Calculated properties

When Heusler InPd₂Lu is calculated with PBEsol, the calculated band-gap energy is 0.0 eV.
Experimentally, Ag (Fm-3m) at ambient pressure has a band gap of 0 eV (a metal, no gap). When face-centered cubic Ag (at 15 GPa) is calculated with PBEsol, the calculated band-gap energy is 0.0 eV.